Relaxed structures from a DFT study of interstitial Ni in InSe (R3m)

They can include metastable forms and reference structures, such as a clean host or a free molecule. Learned potentials proposed many of the starting structures, and made any amorphous part.

A periodic cell (In64NiSe64), relaxed in r2SCAN+rVV10:
129
Lattice="-16.0767 0 0 -8.0384 -13.9229 0 -8.0384 -4.641 16.8348" pbc="T T T"
In -24.119 -13.926 2.759
In -20.094 -13.919 2.763
In -16.071 -13.925 2.759
In -12.057 -13.926 2.764
In -22.102 -10.443 2.763
In -18.088 -10.444 2.763
In -14.066 -10.438 2.77
In -10.048 -10.438 2.77
In -20.095 -6.954 2.759
In -16.073 -6.962 2.77
In -12.057 -6.961 2.758
In -8.041 -6.962 2.77
In -18.088 -3.479 2.764
In -14.064 -3.482 2.77
In -10.05 -3.482 2.77
In -6.025 -3.479 2.764
Se -20.095 -11.603 4.039
Se -16.078 -11.606 4.032
Se -12.057 -11.606 4.035
Se -8.035 -11.606 4.031
Se -18.09 -8.122 4.031
Se -14.059 -8.118 4.044
Se -10.054 -8.118 4.044
Se -6.024 -8.121 4.031
Se -16.079 -4.639 4.035
Se -12.057 -4.649 4.044
Se -8.034 -4.639 4.035
Se -4.019 -4.638 4.039
Se -14.068 -1.156 4.031
Se -10.045 -1.157 4.032
Se -6.026 -1.161 4.038
Se -2.01 -1.161 4.038
Se -24.114 -13.925 7.12
Se -20.099 -13.931 7.135
Se -16.085 -13.925 7.12
Se -12.059 -13.922 7.138
Se -14.091 -10.454 7.091
Se -10.03 -10.453 7.091
Se -22.113 -10.444 7.135
Se -18.085 -10.443 7.134
Se -20.101 -6.97 7.121
Se -16.1 -6.98 7.091
Se -8.027 -6.978 7.095
Se -18.085 -3.486 7.138
Se -14.066 -3.464 7.094
Se -10.056 -3.464 7.096
Se -6.036 -3.486 7.14
Se -12.064 -6.965 7.385
In -22.109 -12.767 8.399
In -18.089 -12.766 8.399
In -14.08 -12.762 8.395
In -10.04 -12.76 8.396
In -12.061 -9.44 8.422
In -20.099 -9.285 8.399
In -16.069 -9.28 8.398
In -8.051 -9.279 8.399
In -18.092 -5.815 8.396
In -6.033 -5.815 8.398
In -14.209 -5.729 8.425
In -9.923 -5.729 8.43
In -16.07 -2.318 8.397
In -12.062 -2.334 8.4
In -8.052 -2.318 8.398
In -4.022 -2.323 8.402
Ni -12.055 -6.964 9.82
In -20.096 -16.256 11.188
In -28.133 -16.245 11.184
In -24.1 -16.243 11.187
In -16.087 -16.239 11.188
In -26.114 -12.756 11.186
In -22.105 -12.765 11.185
In -18.084 -12.765 11.185
In -14.075 -12.757 11.185
In -12.055 -9.428 11.162
In -24.123 -9.278 11.187
In -20.094 -9.282 11.184
In -16.065 -9.278 11.186
In -22.105 -5.815 11.188
In -18.083 -5.816 11.187
In -14.186 -5.734 11.165
In -9.918 -5.728 11.17
Se -12.052 -6.965 12.234
Se -12.056 -13.918 12.445
Se -22.106 -10.442 12.45
Se -18.08 -10.442 12.449
Se -18.079 -3.486 12.444
Se -6.033 -3.486 12.445
Se -24.111 -13.924 12.461
Se -20.094 -13.929 12.45
Se -16.078 -13.922 12.463
Se -14.084 -10.45 12.491
Se -10.027 -10.449 12.492
Se -20.094 -6.967 12.463
Se -16.09 -6.978 12.491
Se -8.02 -6.979 12.495
Se -14.06 -3.466 12.494
Se -10.052 -3.46 12.496
Se -28.135 -16.244 15.534
Se -24.114 -16.241 15.544
Se -16.078 -16.241 15.544
Se -26.122 -12.763 15.545
Se -22.105 -12.763 15.538
Se -18.087 -12.763 15.538
Se -14.071 -12.763 15.543
Se -20.096 -9.283 15.537
Se -12.058 -9.276 15.533
Se -22.104 -5.805 15.545
Se -18.088 -5.805 15.544
Se -14.061 -5.805 15.533
Se -10.055 -5.805 15.532
Se -20.096 -16.239 15.551
Se -24.112 -9.285 15.551
Se -16.081 -9.285 15.55
In -26.128 -15.085 16.812
In -22.107 -15.078 16.817
In -18.085 -15.078 16.817
In -14.064 -15.084 16.812
In -24.111 -11.606 16.817
In -20.096 -11.602 16.807
In -16.081 -11.606 16.817
In -12.058 -11.599 16.806
In -22.1 -8.124 16.817
In -18.092 -8.125 16.817
In -14.067 -8.122 16.812
In -10.049 -8.121 16.812
In -20.096 -4.638 16.811
In -16.073 -4.643 16.806
In -12.058 -4.642 16.812
In -8.043 -4.643 16.805

A periodic cell (In64NiSe64, charge +1, atomic moments summing to 0.9 μB), relaxed in r2SCAN+rVV10:
129
Lattice="-16.0767 0 0 -8.0384 -13.9229 0 -8.0384 -4.641 16.8348" pbc="T T T"
In -24.119 -13.925 2.761
In -20.095 -13.921 2.763
In -16.071 -13.925 2.761
In -12.057 -13.924 2.765
In -22.104 -10.441 2.764
In -18.086 -10.441 2.764
In -14.064 -10.439 2.766
In -10.049 -10.439 2.766
In -20.095 -6.955 2.761
In -16.073 -6.96 2.766
In -12.056 -6.961 2.755
In -8.04 -6.96 2.766
In -18.087 -3.479 2.765
In -14.066 -3.483 2.766
In -10.048 -3.483 2.766
In -6.026 -3.479 2.765
Se -20.095 -11.602 4.037
Se -16.074 -11.603 4.032
Se -12.056 -11.603 4.036
Se -8.038 -11.603 4.033
Se -18.086 -8.119 4.033
Se -14.06 -8.117 4.042
Se -10.053 -8.118 4.042
Se -6.027 -8.119 4.032
Se -16.077 -4.64 4.036
Se -12.057 -4.648 4.041
Se -8.037 -4.64 4.036
Se -4.018 -4.639 4.038
Se -14.068 -1.161 4.032
Se -10.045 -1.16 4.032
Se -6.027 -1.161 4.037
Se -2.01 -1.161 4.037
Se -24.11 -13.919 7.108
Se -20.096 -13.923 7.119
Se -16.083 -13.918 7.107
Se -12.058 -13.924 7.12
Se -14.084 -10.457 7.115
Se -10.033 -10.457 7.115
Se -22.107 -10.441 7.119
Se -18.086 -10.441 7.12
Se -20.096 -6.968 7.107
Se -16.099 -6.967 7.116
Se -8.017 -6.966 7.113
Se -18.088 -3.48 7.12
Se -14.073 -3.461 7.117
Se -10.043 -3.457 7.113
Se -6.028 -3.479 7.12
Se -12.058 -6.959 7.306
In -24.133 -16.225 8.394
In -20.096 -16.233 8.397
In -16.06 -16.223 8.393
In -26.118 -12.786 8.393
In -22.105 -12.762 8.393
In -18.087 -12.761 8.393
In -14.075 -12.786 8.394
In -12.058 -9.402 8.383
In -24.107 -9.285 8.396
In -20.096 -9.282 8.394
In -16.086 -9.286 8.399
In -22.081 -5.795 8.393
In -18.112 -5.795 8.395
In -14.174 -5.741 8.387
In -9.942 -5.738 8.382
In -4.019 -2.32 8.395
Ni -12.062 -6.967 9.787
In -28.133 -16.242 11.183
In -24.13 -16.225 11.183
In -20.095 -16.232 11.179
In -16.059 -16.224 11.182
In -26.116 -12.785 11.182
In -22.105 -12.761 11.181
In -18.086 -12.761 11.181
In -14.073 -12.785 11.182
In -12.058 -9.401 11.191
In -24.105 -9.285 11.178
In -20.095 -9.281 11.182
In -16.085 -9.286 11.18
In -22.08 -5.795 11.181
In -18.109 -5.795 11.183
In -14.171 -5.742 11.194
In -9.941 -5.739 11.187
Se -12.054 -6.96 12.269
Se -24.108 -13.919 12.468
Se -20.095 -13.922 12.456
Se -16.082 -13.918 12.468
Se -12.056 -13.923 12.457
Se -14.081 -10.456 12.462
Se -10.032 -10.455 12.46
Se -22.105 -10.441 12.456
Se -18.085 -10.441 12.457
Se -20.095 -6.968 12.469
Se -16.097 -6.967 12.464
Se -8.018 -6.966 12.461
Se -18.086 -3.48 12.458
Se -14.07 -3.461 12.462
Se -10.042 -3.46 12.46
Se -6.027 -3.48 12.456
Se -28.135 -16.244 15.537
Se -24.113 -16.242 15.542
Se -20.096 -16.245 15.543
Se -16.08 -16.243 15.542
Se -26.122 -12.761 15.542
Se -22.106 -12.763 15.537
Se -18.087 -12.763 15.537
Se -14.071 -12.761 15.542
Se -24.116 -9.281 15.543
Se -20.096 -9.282 15.537
Se -16.077 -9.282 15.544
Se -12.059 -9.275 15.534
Se -22.107 -5.805 15.541
Se -18.087 -5.805 15.542
Se -14.062 -5.805 15.534
Se -10.055 -5.805 15.534
In -26.126 -15.084 16.81
In -22.105 -15.079 16.813
In -18.087 -15.079 16.813
In -14.066 -15.084 16.81
In -24.112 -11.603 16.813
In -20.096 -11.602 16.805
In -16.081 -11.603 16.813
In -12.058 -11.599 16.806
In -22.103 -8.124 16.813
In -18.09 -8.125 16.814
In -14.067 -8.121 16.814
In -10.049 -8.121 16.813
In -20.096 -4.64 16.81
In -16.075 -4.642 16.807
In -12.058 -4.642 16.813
In -8.042 -4.643 16.806

A periodic cell (In64NiSe64), relaxed in r2SCAN+rVV10:
129
Lattice="-16.0767 0 0 -8.0384 -13.9229 0 -8.0384 -4.641 16.8348" pbc="T T T"
In -8.044 -6.981 0.002
In -24.117 -13.926 2.77
In -20.107 -13.918 2.781
In -16.073 -13.926 2.763
In -12.052 -13.922 2.775
In -22.104 -10.441 2.77
In -18.087 -10.448 2.762
In -14.067 -10.447 2.762
In -10.052 -10.441 2.77
In -20.102 -6.96 2.764
In -16.077 -6.962 2.763
In -12.054 -6.96 2.765
In -8.039 -6.976 2.785
In -18.092 -3.478 2.763
In -14.063 -3.479 2.765
In -10.054 -3.481 2.771
In -6.027 -3.478 2.766
Se -20.094 -11.596 4.047
Se -16.076 -11.605 4.034
Se -12.061 -11.601 4.044
Se -8.04 -11.604 4.035
Se -18.09 -8.126 4.029
Se -14.064 -8.126 4.03
Se -16.078 -4.637 4.028
Se -12.061 -4.644 4.043
Se -8.038 -4.644 4.031
Se -4.019 -4.643 4.039
Se -14.075 -1.167 4.048
Se -10.049 -1.157 4.034
Se -6.026 -1.16 4.039
Se -2.007 -1.166 4.047
Se -10.057 -8.127 4.051
Se -6.021 -8.127 4.051
Se -16.079 -6.96 6.88
Se -24.12 -13.926 7.102
Se -20.097 -13.924 7.107
Se -16.077 -13.931 7.102
Se -12.057 -13.92 7.102
Se -18.08 -10.457 7.129
Se -14.072 -10.458 7.13
Se -22.103 -10.439 7.103
Se -10.056 -10.437 7.101
Se -8.044 -6.96 7.108
Se -20.11 -6.949 7.13
Se -12.052 -6.947 7.13
Se -18.107 -3.472 7.129
Se -14.057 -3.475 7.128
Se -10.045 -3.477 7.108
Se -6.035 -3.477 7.104
In -16.076 -9.229 8.293
In -18.049 -5.822 8.294
In -14.113 -5.82 8.299
In -20.078 -16.235 8.393
In -12.084 -16.229 8.393
In -22.109 -12.761 8.376
In -18.082 -12.786 8.39
In -14.071 -12.788 8.392
In -10.048 -12.758 8.376
In -20.098 -9.285 8.387
In -12.056 -9.279 8.388
In -8.04 -9.283 8.377
In -10.034 -5.785 8.395
In -6.051 -5.785 8.392
In -16.08 -2.314 8.388
In -8.038 -2.319 8.389
Ni -16.084 -6.946 9.461
In -28.137 -16.252 11.175
In -20.094 -16.258 11.176
In -24.113 -16.234 11.165
In -16.077 -16.245 11.18
In -26.119 -12.757 11.167
In -22.106 -12.755 11.167
In -18.069 -12.756 11.172
In -14.079 -12.753 11.174
In -24.109 -9.285 11.167
In -20.095 -9.282 11.163
In -12.054 -9.282 11.164
In -16.08 -8.981 11.22
In -17.828 -5.946 11.227
In -14.325 -5.945 11.232
In -22.092 -5.791 11.173
In -10.058 -5.789 11.176
Se -24.111 -13.916 12.443
Se -20.093 -13.921 12.431
Se -12.055 -13.918 12.434
Se -22.1 -10.44 12.446
Se -18.037 -10.401 12.367
Se -14.114 -10.399 12.366
Se -10.043 -10.439 12.442
Se -8.035 -6.963 12.434
Se -20.036 -6.941 12.368
Se -12.115 -6.939 12.368
Se -18.074 -3.538 12.366
Se -14.079 -3.539 12.373
Se -16.074 -13.927 12.451
Se -10.046 -3.478 12.457
Se -6.029 -3.479 12.453
Se -16.076 -6.964 12.967
Se -28.139 -16.25 15.546
Se -24.12 -16.245 15.533
Se -20.1 -16.248 15.544
Se -26.129 -12.767 15.545
Se -22.108 -12.766 15.545
Se -18.088 -12.764 15.547
Se -14.075 -12.761 15.545
Se -24.119 -9.286 15.545
Se -20.099 -9.285 15.538
Se -12.061 -9.289 15.534
Se -22.106 -5.803 15.547
Se -10.052 -5.806 15.542
Se -16.08 -16.247 15.554
Se -16.084 -9.307 15.573
Se -18.107 -5.8 15.569
Se -14.06 -5.799 15.569
In -28.149 -18.56 16.833
In -26.126 -15.089 16.81
In -22.111 -15.089 16.809
In -18.094 -15.084 16.816
In -14.067 -15.081 16.816
In -24.118 -11.606 16.812
In -20.098 -11.602 16.813
In -12.062 -11.604 16.812
In -22.107 -8.125 16.812
In -18.096 -8.129 16.821
In -14.065 -8.133 16.816
In -10.056 -8.127 16.81
In -16.083 -4.636 16.813
In -12.048 -4.638 16.826
In -8.043 -4.649 16.816

A periodic cell (In24NiSe24, charge +2), relaxed in HSE06:
49
Lattice="-8.0384 2.3205 -8.4174 -2.0096 -8.1217 -8.4174 -10.048 1.1602 8.4174" pbc="T T T"
In -10.064 -5.819 -14.077
Se -10.036 -3.494 -12.824
Se -10.04 -5.794 -9.716
Se -6.043 -5.833 -9.685
Se -12.066 -2.292 -9.729
Se -8.059 -2.329 -9.689
In -4.023 -4.76 -8.473
In -12.018 -4.591 -8.452
In -6.138 -1.1 -8.461
In -8.052 -4.653 -8.434
In -16.081 -4.614 -8.449
In -10.082 -1.15 -8.437
In -16.08 -4.617 -5.665
In -12.021 -4.597 -5.663
In -14.077 -1.17 -5.662
In -10.084 -1.151 -5.651
In -12.072 2.251 -5.654
In -4.026 -4.762 -5.63
In -8.056 -4.657 -5.648
In -6.138 -1.108 -5.625
Se -4.013 -2.322 -4.627
Se -14.05 -5.775 -4.429
Se -10.052 -5.811 -4.387
Se -6.04 -5.848 -4.416
Se -16.077 -2.323 -4.377
Se -12.071 -2.308 -4.372
Se -8.064 -2.333 -4.396
Se -14.074 1.131 -4.369
Se -10.042 1.153 -4.38
Se -6.02 1.171 -4.395
Se -12.052 -4.651 -1.288
Se -8.043 -4.638 -1.314
Se -10.021 -1.156 -1.281
Se -6.026 -1.182 -1.314
Se -2.019 -1.166 -1.297
Se -16.077 2.333 -1.287
Se -12.04 2.361 -1.272
Se -14.064 -1.156 -1.054
In -11.948 0.072 -0.061
In -10.034 -3.487 -0.033
In -6.042 -3.487 -0.032
In -4.038 -0.055 -0.021
In -7.995 0.012 -0.036
In -0.02 -0.015 -0.026
Ni -14.072 -1.167 1.367
In -10.03 -3.499 2.748
In -7.998 0.001 2.754
In -11.946 0.061 2.777
Se -10.022 -1.173 3.998

A periodic cell (In24NiSe24, charge +1, net moment 1 μB), relaxed in HSE06 with forces of up to 0.17 eV/Å left:
49
Lattice="-8.0384 2.3205 -8.4174 -2.0096 -8.1217 -8.4174 -10.048 1.1602 8.4174" pbc="T T T"
In -10.053 -5.808 -14.079
Se -10.027 -3.495 -12.802
Se -10.045 -5.799 -9.704
Se -6.05 -5.83 -9.707
Se -12.066 -2.307 -9.724
Se -8.069 -2.329 -9.714
In -4.025 -4.773 -8.46
In -6.148 -1.104 -8.455
In -16.082 -4.632 -8.443
In -12.04 -4.612 -8.45
In -8.044 -4.644 -8.438
In -10.076 -1.159 -8.44
In -16.073 -4.637 -5.662
In -12.038 -4.612 -5.664
In -8.041 -4.648 -5.659
In -14.072 -1.165 -5.668
In -10.07 -1.158 -5.653
In -4.022 -4.773 -5.64
In -6.141 -1.103 -5.637
Se -4.01 -2.321 -4.581
Se -14.049 -5.776 -4.396
Se -10.045 -5.804 -4.403
Se -6.043 -5.828 -4.388
Se -16.076 -2.324 -4.398
Se -12.066 -2.312 -4.383
Se -8.06 -2.334 -4.383
Se -14.065 1.14 -4.381
Se -10.041 1.158 -4.394
Se -6.024 1.179 -4.383
Se -12.046 -4.652 -1.305
Se -8.048 -4.643 -1.293
Se -10.024 -1.167 -1.3
Se -6.029 -1.173 -1.306
Se -2.015 -1.166 -1.289
Se -16.079 2.333 -1.302
Se -12.051 2.351 -1.293
Se -14.067 -1.16 -1.101
In -10.047 -3.483 -0.027
In -6.038 -3.485 -0.034
In -8.014 0.001 -0.032
In -4.034 -0.036 -0.022
In -11.943 0.069 -0.046
Ni -14.069 -1.167 1.367
In -10.042 -3.482 2.755
In -8.008 -0.002 2.755
In -4.029 -0.034 2.764
In -11.937 0.066 2.77
Se -10.016 -1.166 4.027
In -10.057 1.154 8.385

A periodic cell (In24NiSe24), relaxed in HSE06 with forces of up to 0.13 eV/Å left:
49
Lattice="-8.0384 2.3205 -8.4174 -2.0096 -8.1217 -8.4174 -10.048 1.1602 8.4174" pbc="T T T"
In -10.008 -5.782 -14.084
Se -10.021 -3.483 -12.784
Se -8.069 -2.341 -9.75
Se -10.065 -5.809 -9.677
Se -6.061 -5.808 -9.73
Se -12.062 -2.308 -9.713
In -12.084 -4.627 -8.452
In -4.023 -4.81 -8.418
In -16.082 -4.665 -8.44
In -8.044 -4.633 -8.449
In -10.046 -1.181 -8.437
In -6.193 -1.087 -8.405
In -4.017 -4.794 -5.688
In -16.07 -4.661 -5.658
In -12.069 -4.623 -5.665
In -8.028 -4.628 -5.668
In -14.065 -1.157 -5.676
In -10.037 -1.174 -5.65
In -6.146 -1.099 -5.678
Se -3.999 -2.326 -4.647
Se -14.056 -5.773 -4.364
Se -10.046 -5.806 -4.442
Se -6.05 -5.801 -4.376
Se -16.075 -2.322 -4.43
Se -12.064 -2.31 -4.398
Se -8.045 -2.34 -4.36
Se -14.058 1.149 -4.4
Se -10.024 1.171 -4.438
Se -6.013 1.17 -4.371
Se -8.055 -4.653 -1.258
Se -12.041 -4.647 -1.329
Se -10.051 -1.18 -1.321
Se -6.024 -1.17 -1.301
Se -2.011 -1.166 -1.254
Se -16.064 2.325 -1.324
Se -12.069 2.334 -1.314
Se -14.081 -1.163 -0.987
In -12.03 -6.957 -0.041
In -10.072 -3.478 -0.026
In -6.033 -3.481 -0.036
In -8.046 -0.03 -0.041
In -4.034 0.005 -0.025
In -11.932 0.076 0.014
Ni -14.063 -1.163 1.401
In -8.032 -0.023 2.747
In -11.916 0.081 2.742
In -10.06 -3.467 2.757
In -4.024 0.011 2.761
Se -10.014 -1.172 4.053

A periodic cell (In24NiSe24, charge +4), relaxed in HSE06:
49
Lattice="-8.0384 2.3205 -8.4174 -2.0096 -8.1217 -8.4174 -10.048 1.1602 8.4174" pbc="T T T"
In -10.057 -5.838 -14.054
Se -10.029 -3.513 -12.823
Se -10.052 -5.782 -9.71
Se -6.054 -5.84 -9.726
Se -12.064 -2.309 -9.714
Se -8.053 -2.333 -9.687
In -4.052 -4.775 -8.495
In -8.039 -4.662 -8.453
In -10.075 -1.159 -8.458
In -6.141 -1.081 -8.482
In -16.076 -4.618 -8.445
In -12.036 -4.604 -8.447
In -8.024 -4.679 -5.661
In -16.06 -4.637 -5.654
In -14.063 -1.168 -5.651
In -12.046 2.256 -5.652
In -4.039 -4.788 -5.611
In -12.024 -4.622 -5.646
In -10.066 -1.181 -5.639
In -6.135 -1.105 -5.601
Se -4.006 -2.337 -4.652
Se -6.04 -5.866 -4.391
Se -14.042 -5.774 -4.384
Se -10.028 -5.801 -4.395
Se -8.049 -2.363 -4.404
Se -16.09 -2.325 -4.417
Se -12.059 -2.327 -4.385
Se -14.068 1.143 -4.401
Se -10.029 1.124 -4.384
Se -6.01 1.174 -4.38
Se -12.054 -4.649 -1.289
Se -8.069 -4.624 -1.267
Se -6.043 -1.152 -1.287
Se -2.002 -1.173 -1.299
Se -10.037 -1.13 -1.271
Se -16.076 2.357 -1.295
Se -12.046 2.383 -1.301
Se -14.075 -1.159 -1.031
In -11.972 0.111 -0.084
In -10.069 -3.457 -0.043
In -6.037 -3.472 -0.048
In -8.017 0.035 -0.04
In -4.02 -0.04 -0.038
Ni -14.08 -1.178 1.365
In -10.048 -3.483 2.763
In -8.001 0.015 2.771
In -11.953 0.084 2.801
Se -10.023 -1.161 3.997
In -10.071 1.149 8.371

A periodic cell (In24NiSe24, charge -2), relaxed in HSE06:
49
Lattice="-8.0384 2.3205 -8.4174 -2.0096 -8.1217 -8.4174 -10.048 1.1602 8.4174" pbc="T T T"
In -10.053 -5.806 -14.082
Se -10.189 -3.419 -12.968
Se -6.064 -6.015 -10.138
Se -8.223 -2.206 -10.12
Se -9.908 -5.725 -9.627
Se -12.065 -2.302 -9.619
In -4.362 -4.472 -8.69
In -7.712 -4.44 -8.675
In -6.036 -1.535 -8.677
In -12.003 -4.659 -8.452
In -16.059 -4.691 -8.411
In -20.074 -4.637 -8.408
In -14.114 -1.193 -8.4
In -9.945 -1.218 -8.44
Ni -6.016 -3.488 -7.075
In -11.978 -4.656 -5.697
In -16.064 -4.696 -5.638
In -14.101 -1.178 -5.632
In -9.939 -1.234 -5.636
In -7.698 -4.45 -5.47
In -4.347 -4.435 -5.457
In -6.045 -1.537 -5.48
Se -9.887 -5.731 -4.521
Se -12.049 -2.334 -4.464
Se -6.04 1.008 -4.545
Se -10.078 1.145 -4.49
Se -14.055 1.171 -4.458
Se -13.985 -5.796 -4.441
Se -16.136 -2.348 -4.408
Se -6.023 -5.986 -3.99
Se -8.197 -2.242 -3.985
Se -3.881 -2.194 -3.979
Se -13.895 -1.061 -1.701
Se -8.087 -4.678 -1.242
Se -6.019 -1.201 -1.231
Se -2 -1.164 -1.166
Se -10.06 -1.117 -1.209
Se -12.023 2.283 -1.227
Se -12.168 -4.588 -1.149
Se -16.064 2.201 -1.145
In -4.028 0.109 -0.053
In -10.089 -3.461 -0.007
In -12.175 -0.067 -0.009
In -8.008 0.044 -0.04
In -8 0.051 2.714
In -10.101 -3.453 2.762
In -12.172 -0.048 2.8
In -4.026 0.137 2.758
Se -10.021 -1.101 3.949

A periodic cell (In24NiSe24, charge -1, net moment 1 μB), relaxed in HSE06:
49
Lattice="-8.0384 2.3205 -8.4174 -2.0096 -8.1217 -8.4174 -10.048 1.1602 8.4174" pbc="T T T"
In -10.059 -5.818 -14.08
Se -10.146 -3.433 -12.956
Se -6.059 -5.951 -10.019
Se -8.173 -2.242 -9.999
Se -12.07 -2.311 -9.652
Se -9.939 -5.742 -9.614
In -7.797 -4.492 -8.597
In -4.274 -4.518 -8.615
In -6.036 -1.432 -8.605
In -16.058 -4.674 -8.42
In -12.029 -4.648 -8.442
In -14.106 -1.189 -8.417
In -9.997 -1.194 -8.443
In -8.048 2.309 -8.414
Ni -6.015 -3.483 -7.067
In -12.009 -4.646 -5.679
In -16.053 -4.673 -5.647
In -14.093 -1.179 -5.642
In -9.987 -1.2 -5.644
In -7.784 -4.492 -5.525
In -4.255 -4.489 -5.523
In -6.04 -1.44 -5.532
Se -9.92 -5.748 -4.513
Se -6.024 1.044 -4.519
Se -14.008 -5.8 -4.416
Se -16.118 -2.34 -4.398
Se -12.054 -2.327 -4.435
Se -14.055 1.158 -4.433
Se -10.072 1.152 -4.446
Se -6.016 -5.93 -4.109
Se -8.155 -2.256 -4.101
Se -3.903 -2.237 -4.102
Se -13.95 -1.092 -1.588
Se -8.08 -4.671 -1.261
Se -6.021 -1.195 -1.255
Se -12.031 2.303 -1.257
Se -12.147 -4.603 -1.158
Se -2.018 -1.167 -1.225
Se -10.051 -1.128 -1.246
Se -16.074 2.229 -1.163
In -10.071 -3.458 -0.013
In -12.129 -0.037 -0.024
In -8.013 0.018 -0.035
In -4.031 0.064 -0.044
In -8.004 0.023 2.727
In -10.068 -3.45 2.757
In -12.116 -0.026 2.78
In -4.026 0.082 2.759
Se -10.02 -1.116 3.981

A periodic cell (In24NiSe24, charge +2, net moment 2 μB), relaxed in HSE06 with forces of up to 0.15 eV/Å left:
49
Lattice="-8.0384 2.3205 -8.4174 -2.0096 -8.1217 -8.4174 -10.048 1.1602 8.4174" pbc="T T T"
In -10.021 -5.792 -14.08
Se -10.036 -3.461 -12.849
Se -6.045 -5.851 -9.762
Se -10.067 -5.812 -9.755
Se -8.082 -2.316 -9.762
Se -12.185 -2.244 -9.622
In -16.048 -4.671 -8.482
In -12.092 -4.692 -8.476
In -8.044 -4.649 -8.535
In -10.014 -1.14 -8.442
In -14.071 -1.141 -8.082
In -8.056 -4.658 -5.766
In -3.967 -4.67 -5.777
In -6.015 -1.111 -5.776
In -16.062 -4.625 -5.681
In -12.052 -4.631 -5.679
In -10.075 -1.156 -5.613
In -12.069 2.289 -5.609
In -14.063 -1.148 -5.335
Se -10.027 -5.794 -4.451
Se -14.058 -5.793 -4.409
Se -6.006 -5.667 -4.405
Se -7.913 -2.375 -4.422
Se -4.131 -2.399 -4.416
Se -5.999 1.147 -4.429
Se -10.023 1.169 -4.383
Se -16.134 -2.361 -4.323
Se -11.989 -2.372 -4.302
Se -14.078 1.249 -4.285
Ni -6.019 -3.513 -2.787
Se -12.016 -4.664 -1.335
Se -14.088 -1.178 -1.344
Se -1.998 -1.151 -1.257
Se -10.098 -1.144 -1.305
Se -12.065 2.263 -1.312
Se -16.067 2.359 -1.339
Se -7.875 -4.555 -1.249
Se -6.024 -1.3 -1.238
In -14.065 -3.515 -0.132
In -10.054 -3.451 -0.067
In -16.098 0.014 -0.132
In -8.088 -0.01 -0.067
In -12.019 -6.949 -0.022
In -12.129 -0.043 -0.013
In -3.995 0.01 -0.018
In -10.021 -3.488 2.732
In -8.023 0 2.732
In -12.045 0.005 2.797
Se -10.029 -1.168 3.995

A periodic cell (In24NiSe24, charge +2), relaxed in DD-RSH-CAM:
49
Lattice="-8.0384 2.3205 -8.4174 -2.0096 -8.1217 -8.4174 -10.048 1.1602 8.4174" pbc="T T T"
In -10.072 -5.824 -14.067
Se -10.019 -3.501 -12.804
Se -6.062 -5.854 -9.702
Se -10.037 -5.793 -9.731
Se -12.071 -2.297 -9.749
Se -8.085 -2.327 -9.708
In -4.031 -4.813 -8.501
In -16.084 -4.606 -8.454
In -12.009 -4.587 -8.461
In -6.183 -1.077 -8.492
In -8.057 -4.652 -8.441
In -10.103 -1.145 -8.448
In -16.073 -4.613 -5.659
In -12.012 -4.587 -5.656
In -14.079 -1.17 -5.656
In -4.027 -4.813 -5.597
In -8.056 -4.665 -5.644
In -10.096 -1.146 -5.642
In -6.18 -1.079 -5.595
In -12.076 2.245 -5.644
Se -4.013 -2.319 -4.651
Se -6.051 -5.857 -4.389
Se -14.041 -5.759 -4.407
Se -10.05 -5.806 -4.373
Se -16.077 -2.324 -4.366
Se -12.073 -2.304 -4.357
Se -8.079 -2.339 -4.383
Se -14.07 1.126 -4.352
Se -10.046 1.155 -4.363
Se -6.018 1.193 -4.373
Se -12.043 -4.659 -1.307
Se -8.042 -4.639 -1.332
Se -10.003 -1.169 -1.295
Se -6.031 -1.183 -1.331
Se -2.017 -1.167 -1.32
Se -16.083 2.347 -1.307
Se -12.04 2.377 -1.287
Se -14.068 -1.159 -1.032
In -11.904 0.093 -0.091
In -10.026 -3.497 -0.039
In -6.042 -3.488 -0.045
In -4.039 -0.076 -0.03
In -7.985 0.017 -0.042
In -0.03 -0.018 -0.036
Ni -14.067 -1.163 1.367
In -10.022 -3.496 2.755
In -7.979 0.008 2.764
In -11.899 0.087 2.807
Se -10 -1.172 4.018

A periodic cell (In24NiSe24, charge +1, net moment 1 μB), relaxed in DD-RSH-CAM:
49
Lattice="-8.0384 2.3205 -8.4174 -2.0096 -8.1217 -8.4174 -10.048 1.1602 8.4174" pbc="T T T"
In -10.05 -5.805 -14.071
Se -10.022 -3.496 -12.789
Se -10.05 -5.802 -9.706
Se -6.055 -5.828 -9.724
Se -12.068 -2.307 -9.73
Se -8.073 -2.334 -9.726
In -4.025 -4.783 -8.48
In -12.045 -4.612 -8.458
In -6.154 -1.099 -8.478
In -16.078 -4.643 -8.449
In -8.045 -4.647 -8.448
In -10.076 -1.16 -8.45
In -16.074 -4.637 -5.653
In -12.039 -4.613 -5.655
In -8.037 -4.641 -5.653
In -14.07 -1.163 -5.661
In -4.023 -4.781 -5.617
In -10.075 -1.156 -5.646
In -6.149 -1.1 -5.616
In -12.066 2.286 -5.645
Se -4.009 -2.32 -4.518
Se -14.05 -5.769 -4.381
Se -10.039 -5.802 -4.402
Se -6.051 -5.833 -4.376
Se -16.073 -2.322 -4.394
Se -12.068 -2.312 -4.377
Se -8.07 -2.331 -4.371
Se -14.063 1.14 -4.375
Se -10.037 1.16 -4.388
Se -6.025 1.181 -4.372
Se -12.04 -4.656 -1.316
Se -8.054 -4.649 -1.29
Se -10.018 -1.165 -1.313
Se -6.024 -1.175 -1.311
Se -2.021 -1.165 -1.296
Se -16.08 2.34 -1.314
Se -12.047 2.351 -1.31
Se -14.069 -1.163 -1.164
In -11.936 0.071 -0.066
In -10.051 -3.478 -0.033
In -6.041 -3.487 -0.042
In -8.01 -0.003 -0.039
In -4.035 -0.028 -0.03
Ni -14.066 -1.167 1.367
In -10.041 -3.482 2.764
In -8.006 -0.003 2.764
In -11.928 0.071 2.794
Se -10.008 -1.17 4.041
In -10.06 1.153 8.375
